Calculated properties

Formula, Symmetry, System, Functional, Remark, Result, experiment
MgSnCl6, P312, -, DFT (PBEsol), -, volume 22.8 Å³/atom, -
NaCl-type BaS, -, -, DFT (PBEsol), -, volume 31.9 Å³/atom, volume 32.58 Å³/atom (diffraction)
Nb, Pm-3n, -, mBEEF, -, density of states within about 0.2 eV of the Fermi level 1.400 states/eV per atom, -
Cu₁₀AlIn, No. 189, -2% biaxial strain in the (0001) plane, rMS-RPBEl, -, calculated band gap 0.00 eV, -
YAgSSe, No. 4, at 2 GPa, DFT (PBEsol), -, volume 21.5 Å³/atom, -
Cd2Mg4S3Se3, P3m1, -, EV93, -, mean electronic relative permittivity 4.508; long-wavelength refractive index (mean over directions) 2.123; birefringence (extraordinary less ordinary index) -0.020, -
CoVAl, No. 107, -, LDA (VWN), -, density of states within about 0.2 eV of the Fermi level 0.955 states/eV per atom; mean Fermi velocity 2.035 10⁵ m/s, -
SiH₃Cl, No. 36, at 1 GPa, DFT-LDA, doubtful, hole mass (harmonic mean over directions) 1.374 m_e, -
Ba2Ag2Bi2Se3S3, Pm, -, MACE-MPA-0 (machine-learned potential), -, lowest optical phonon at the zone centre (negative if imaginary) 25.63 cm⁻¹, -
URhIn, P-62m, "+1.5% biaxial strain in the (0001) plane, other dimensions held", hybrid DFT (HSE06), -, density of states within about 0.2 eV of the Fermi level 0.630 states/eV per atom; spin polarisation near the Fermi level 8.67 %; largest spin moment on one atom 2.096 μB, -
Sr₅Bi₂OS, No. 123, -, DFT (PBEsol), -, lowest optical phonon at the zone centre (negative if imaginary) -64.55 cm⁻¹, -
Ta₄Cr₃C₇, No. 146, spins parallel, DFT (PBEsol), -, density of states within about 0.4 eV of the Fermi level 0.509 states/eV per atom; spin polarisation near the Fermi level 25.82 %; largest spin moment on one atom 1.664 μB, -
Ti₂NbCo₆Ni₃, No. 160, -0.5% biaxial strain in the (11-20) plane, DFT (PBEsol), -, calculated band gap 0.00 eV, -
Sn₅S₃Se₂, No. 71, -, DFT-LDA, doubtful: it includes the strain energy of another functional's geometry, formation energy -0.44 eV/atom, -
TaIr3Al2, P4/mmm, -, SG4, -, volume 14.1 Å³/atom, -
BaCaRuAlO6, F-43m, -, rVV10, not the ground state, density of states within about 0.2 eV of the Fermi level 0.164 states/eV per atom; spin polarisation near the Fermi level 42.96 %; largest spin moment on one atom 1.841 μB, -